{"compound": "CaPbO2", "space_group": "Pmma", "method": "revPBE", "remark": "without LO-TO splitting", "highest optical phonon frequency at Γ [cm^-1]": 274}
{"compound": "GaScAs2O8", "space_group": "P-4", "method": "revPBE", "remark": "without LO-TO splitting", "highest optical phonon frequency at Γ [cm^-1]": 905}
{"compound": "AlGa5PAs5", "space_group": "P3m1", "method": "GFN1-xTB (tight binding)", "remark": "without LO-TO splitting", "highest optical phonon frequency at Γ [cm^-1]": 332}
{"compound": "Ge5SnN8", "space_group": "Pm", "method": "PET-OMAD-S (machine-learned potential)", "remark": "without LO-TO splitting", "highest optical phonon frequency at Γ [cm^-1]": 901}
{"compound": "BiTlO3", "space_group": "Pbcm", "method": "PBEsol", "remark": "without LO-TO splitting", "highest optical phonon frequency at Γ [cm^-1]": 661}
{"compound": "γ-InSe", "system": "-2% [0001] uniaxial strain", "method": "LDA", "remark": "without LO-TO splitting", "highest optical phonon frequency at Γ [cm^-1]": 229, "experimental value": "unstrained InSe (gamma (layered), R3m): highest zone-centre phonon 227 cm⁻¹ (Raman)"}
{"compound": "CeSrO3", "space_group": "P3m1", "system": "under biaxial strain of -3% in the (0001) plane, other dimensions fixed", "method": "PBE", "remark": "without LO-TO splitting", "highest optical phonon frequency at Γ [cm^-1]": 512}
{"compound": "LiAg2Ga", "space_group": "Fm-3m", "system": "on the lattice of LiAg2Al", "method": "PET-MAD-S 1.6 (machine-learned potential)", "remark": "without LO-TO splitting", "highest optical phonon frequency at Γ [cm^-1]": 344}